Simulation summary

- GdPt3 in Pm-3m, #221: LDA net moment 1.76 μB per atom
- BaCaF4 in R-3m, #166: PBE computed smallest direct gap 6.492 eV
- InVO4 in Cmmm, #65: PBE computed smallest direct gap 0.609 eV
- Au2AgIn2 in P3m1, #156, ε_biax = +4.5% in the (0001) plane, all other strains zero: LDA (remark: doubtful) density of states within about 0.2 eV of the Fermi level 0.354 states/eV per atom
- HfSnO4 in Pnc2: PBEsol density 8.299 g/cm³, mean distance to the nearest neighbour 2.034 Å, lattice constant a 5.215 Å, lattice constant b 4.871 Å, lattice constant c 5.691 Å, mean distance from the Sn site to its 7 nearest neighbours 2.253 Å
- SiGe in P3m1, #156, ε_[0001] = -0.75%, uniaxial: GFN1-xTB (tight binding) energy relative to the unstrained cell 0.544 meV/atom, uniaxial stress, positive in tension -1.020 GPa
- NbNO5 in P4/nmm, #129: PBEsol (remark: doubtful) hole mass (harmonic mean over directions) 2.045 m_e
- InGaP2 in P3m1, +4.5% biaxial strain in the (0001) plane: vdW-DF volume 27.0 Å³ per atom
- SbScSeTe2 in R3m, #160: LDA lowest optical phonon at the zone centre (negative if imaginary) 46.78 cm⁻¹
- PtCu2Al3 in Fmm2, #42, pressure: 3 GPa: PBEsol volume 13.7 Å³ per atom
- InTe in P63/mmc, #194: PET-OMat-S+D3(BJ) (machine-learned potential) volume 35.4 Å³ per atom [lab value: InTe (Fm-3m): volume = 29.22 Å³/atom (diffraction)]
- ZrSSe, free-standing 2D crystal: LDA computed band gap 0.51 eV
- Bi in Im-3m: PW91 (remark: doubtful: it includes the strain energy of another functional's geometry) energy relative to the Cmce structure 55.61 meV/atom
- Ti3Bi in P63/mmc: PBEsol volume 18.0 Å³ per atom
- SnSi3C4 in Amm2, #38: r²SCAN hole mass (harmonic mean over directions) 0.450 m_e
- Sr2ZrSnO6 in C2/m, #12, +1.5% equibiaxial strain in (001): PBEsol computed smallest direct gap 3.494 eV
- high-temperature cubic Ni3Sn: revPBE energy of formation -0.13 eV per atom [lab value: Ni3Sn (MgCd3 type, P63/mmc): formation enthalpy = -24.6 kcal/mol (298 K)]
- GaTe, free-standing 2D crystal, uniaxially strained in-plane by +1%, normal to a shortest lattice vector: PBEsol+D3 (remark: doubtful: it includes the strain energy of another functional's geometry) energy relative to the unstrained cell 1.135 meV/atom
- HfGeO4 in I41/a, +6.75% shear strain between [100] and [001]: optB88-vdW (remark: doubtful) hole mass (harmonic mean over directions) 1.311 m_e
- SrVN2 in P21/c: vdW-DF-cx (remark: doubtful) volume 14.6 Å³ per atom
- TiSiO4 in P-6m2, #187, ε_[1-100] = +2%, uniaxial: LDA mean transverse strain -0.800 %
- lambda-WFe2: PBEsol (remark: doubtful) density 13.90 g/cm³, mean distance to the nearest neighbour 2.417 Å, lattice constant a 4.618 Å, lattice constant c 7.647 Å, mean distance from the W site to its 16 nearest neighbours 2.748 Å [lab value: a = 4.739, c = 7.716 Å (hexagonal)]
- NiCo2Al2 in P3m1: LDA density 6.254 g/cm³, mean distance to the nearest neighbour 2.317 Å, lattice constant a 3.853 Å, lattice constant c 4.760 Å, mean distance from the Al site to its first shell of neighbours 2.464 Å
- Na4SnO4 in P-1, #2, ε_[001] = -4.5%, uniaxial: PBEsol computed band gap 2.19 eV
- TaV2RuCN3 in P3m1, #156: PBE density of states at the Fermi level 0.602 states/eV per atom
- In3Al3AsSb5 in P3m1, #156: PET-MAD-S 1.6 (machine-learned potential) elastic constant C44 21.90 GPa, Poisson's ratio (Hill average) 0.287, Vickers hardness (empirical estimate) 3.649 GPa, longitudinal speed of sound in a polycrystal 4.041 km/s, transverse speed of sound in a polycrystal 2.209 km/s, elastic Debye temperature 233.5 K
- As2Sb2Se3Te3 in C2/m, #12: LDA volume 27.5 Å³ per atom
- Cd2SeTe in R3m, #160: PBE (remark: doubtful: it includes the strain energy of another functional's geometry) energy of formation -0.52 eV per atom
- Ti3CrZn2C in Fd-3m, #227: PBE net moment 0.28 μB per atom
- CuAu-I ordered InGaAs2 in P-4m2, #115: PET-MAD-S 1.6 (machine-learned potential) energy of formation -0.39 eV per atom
- Fe3AlB in Pm-3m, #221: PBE density of states within about 0.2 eV of the Fermi level 0.724 states/eV per atom, spin polarisation near the Fermi level -64.27 %, largest spin moment on one atom 1.564 μB
- LiBrF in I4/mmm, #139: r²SCAN (remark: doubtful: it includes the strain energy of another functional's geometry) energy of formation -1.84 eV per atom